First-principles data

GGA-PBEsol gives ordered Hf0.2Ti0.8N [Immm] (-0.5% uniaxial strain along [010]) a volume per atom of 10 Å3/atom.
DFT-LDA predicts that a sheet of ZrSe3 (+2.4% biaxial strain in its plane) has an E_strained − E_unstrained of 8.693 meV per atom and a mean in-plane 2D stress (positive = tensile) of 2.577 N/m.
When C22H14N2 (P21/c) at ambient pressure is measured, the volume is 9.59 Å³/atom (293 K, diffraction). HSE06+D3(BJ) gives C22H14N2 [P2_1/c] (at 4.5 GPa) a volume per atom of 8 Å3/atom.
r²SCAN gives CeNi2P2 [I4/mmm] (+1.6% biaxial strain in the (100) plane, other dimensions held) a computed energy gap of 0.0 eV.